Computed values

Formula; Symmetry; Case; Functional; Remark; Result; experimental value
CsRbLi4AsP; Pmm2; -; rSCAN; doubtful; hole mass (harmonic mean over directions) 0.493 m_e; -
RuRhAl2; Fm-3m; lattice fixed to that of RuNiAl2; r²SCAN; -; "mean distance to the nearest neighbour 2.531 Å; mean distance from the Rh site to its 8 nearest neighbours 2.531 Å"; -
MoPt2; Immm; under uniaxial strain of -3% in the [010] direction, other dimensions fixed; PBEsol; -; "density of states within about 0.2 eV of the Fermi level 0.581 states/eV per atom; mean Fermi velocity 5.452 10⁵ m/s; energy relative to the unstrained cell 20.15 meV/atom; uniaxial stress, positive in tension -15.01 GPa"; -
Sr2PdZn; R3m; -; r2SCAN+rVV10+SOC; doubtful; mean Fermi velocity 5.298 10⁵ m/s; -
2H-MoTe2; P6_3/mmc; -; HSE03; -; computed smallest direct gap 1.270 eV; smallest direct gap = 1.03 eV (room-temperature photoluminescence)
BaGa2PbO6; R-3; -; MACE-MPA-0 (machine-learned potential); -; "shear modulus (Hill average) 33.76 GPa; Young's modulus (Hill average) 90.06 GPa; elastic constant C11 190.1 GPa; elastic constant C12 85.22 GPa; elastic constant C13 40.24 GPa; elastic constant C33 131.0 GPa"; -
chalcopyrite LiInTe2; -; +1.6% isotropic strain within the (110) plane; r²SCAN; without LO-TO splitting; highest zone-center phonon frequency 305 cm⁻¹; -
HfTi2SiC4; P3m1; +0.8% isotropic strain within the (0001) plane; r²SCAN; -; lowest optical phonon at the zone centre (negative if imaginary) 80.81 cm⁻¹; -
TaWNiCu; Pmmm; -; PET-OMat-S (machine-learned potential); -; "shear modulus (Hill average) 65.92 GPa; Young's modulus (Hill average) 178.5 GPa; Poisson's ratio (Hill average) 0.354; longitudinal speed of sound in a polycrystal 4.521 km/s; transverse speed of sound in a polycrystal 2.150 km/s; elastic Debye temperature 297.5 K"; -
FrNaHgS2; I-4m2; -; PBEsol; doubtful; "mean electronic relative permittivity 6.198; long-wavelength refractive index (mean over directions) 2.490"; -
α-As2Te3; C2/m; -2% biaxial strain in the (001) plane; PET-MAD-S 1.6+D3(BJ) (machine-learned potential); without LO-TO splitting; highest zone-center phonon frequency 202 cm⁻¹; unstrained As2Te3 (alpha, monoclinic, C2/m): highest zone-centre phonon = 200 cm⁻¹ (powder, 300 K, Raman spectroscopy)
K3InBr4; I4/mmm; +3.6% biaxial strain in the (001) plane; HSE06; -; computed smallest direct gap 3.352 eV; -
In2Ga2SSe3; R3m; -; r2SCAN+D3(BJ); -; mean electron effective mass 0.16 electron masses; -
Ra3SrTe4; Cmmm; -; PBEsol; -; bulk modulus 31 GPa; -
Pb3S2Se; P-3m1; -; HSE06; -; volume 27.4 Å³ per atom; -
InAl5As3Sb3; P3m1; -; HSE06; -; computed smallest direct gap 1.040 eV; -
Y3LuGa2B2; Cm; -; SG4; doubtful: the cell and its end members may not have kept one structure; energy of mixing from Y3LuB4 and Y3LuGa4 in the Cm structure 195.7 meV/atom; -
ScPt2Si2; I4/mmm; lattice fixed to that of ScNi2Si2; HSE06; -; computed band gap 0.00 eV; -
Ti3Ru; Immm; +1% isotropic strain within the (001) plane; r²SCAN; -; "longest distance from Ti to its first shell of neighbours 3.329 Å; strain normal to the (001) plane -0.755 %"; -
CdBeSSe; P-4m2; -; PBEsol; -; "elastic constant C13 57.78 GPa; elastic constant C33 109.0 GPa; elastic constant C44 36.42 GPa; Poisson's ratio (Hill average) 0.316; longitudinal speed of sound in a polycrystal 4.787 km/s; transverse speed of sound in a polycrystal 2.484 km/s"; -
InGaPSb; Pm; -; PBEsol; -; formation energy -0.13 eV per atom; -
Mn3FeAu2C2; Pm; -; r2SCAN+rVV10; doubtful: it includes the strain energy of another functional's geometry; formation energy -0.08 eV per atom; -
CdHgZn6Se8; P3m1; -; AK13; -; hole mass (harmonic mean over directions) 0.569 m_e; -
In4P3As; P3m1; under uniaxial strain of +2.4% in the [0001] direction, other dimensions fixed; HSE06; -; computed band gap 0.80 eV; -